Crystal, Space group, Case, Method, Remark, Volume [Å³/atom], expt.
Mo3AsP2, R32, -, PET-OMAD-S (machine-learned potential), -, 14.6, -
NbScO4, C2/m, -, PET-OMat-S+D3(BJ) (machine-learned potential), -, 14.0, -
sphalerite-type CdTe, -, uniaxial strain ε = +1% along [111], r²SCAN, -, 35.4, unstrained CdTe (F-43m): volume 34.01 Å³/atom (diffraction)
AlClBrI, P21/m, -, HSE06+D3, -, 40.6, -
spinel MgSc2Se4, Fd-3m, -, AM05, -, 24.6, -
SnInSrH, P3m1, -, GGA-PBEsol, -, 23.5, -
ordered Mg0.5Hg0.5Te, P-4m2, -, HSE, -, 34.5, -
ilmenite-type LiAsO3, R-3, -, PET-OMat-S (machine-learned potential), -, 10.0, volume 9.48 Å³/atom (diffraction)
Be, P63/mmc, -, r²SCAN, -, 7.9, volume 8.11 Å³/atom (diffraction)
CrCa2N2, C2/m, -, r2SCAN+rVV10, -, 15.3, -
CuCoWTi, Pmmm, -, optB88-vdW, -, 13.4, -
CdPb4STe4, R-3m, at 4 GPa, SG4, -, 28.2, -
3R-MoSSe, R3m, +1.5% biaxial strain in the (0001) plane, r2SCAN+D3(BJ), -, 19.5, -
AuTiZr, I4mm, -, GGA-PBEsol, -, 18.5, -
α-N, Pa-3, at 1 GPa, HSE06+D3, doubtful: two programs disagree under rVV10, 18.5, -
cubic ZnS, -, -, Stillinger-Weber (force field), -, 19.7, volume 19.78 Å³/atom (diffraction)
ordered Sn2.5Ge0.5C2, Cm, -, LDA, -, 17.1, -
GaZnAsS, R3m, -, r²SCAN, -, 21.3, -
NiCuMoTi3, I4/mmm, (110) plane strained biaxially by -1%, EAM (force field), -, 15.1, -
In2S2Te, Cc, -, PET-OMat-S (machine-learned potential), -, 32.4, -
MgMnC2O6, R-3, -, HSE, -, 9.8, -
Zn3CuTe4, P-43m, (110) plane strained biaxially by +1%, MACE-MPA-0 (machine-learned potential), -, 29.6, -
ordered TiS0.5Se1.5, Pm, uniaxial strain ε = -1.5% along [100], BEEF-vdW, -, 22.8, -
ZnRb2F6, Fm-3m, -, vdW-DF-cx, -, 17.0, -
RhCu2CsCl6, R-3, at 6 GPa, HSE, -, 22.8, -
CaRh2TlSn, I4mm, at 5 GPa, SevenNet-0 (machine-learned potential), doubtful: it relaxed to a cell whose proportions differ from the given one's by over 8%, 21.5, -
Al3MoSc2, R-3m, -, PET-OMat-S (machine-learned potential), -, 18.2, -
LaPtGe2As, I4mm, -, AM05, -, 20.0, -
gamma-AlTi, P4/mmm, uniaxial strain ε = -2% along [001], HSE, -, 15.9, -
Ag3PtTa2, R-3m, -, r2SCAN+SOC, -, 17.1, -
VNb3Se2, P4mm, -, rVV10, -, 19.1, -
Al3ZnCa3Ge2, P-62m, -, PET-OMat-S (machine-learned potential), -, 21.1, -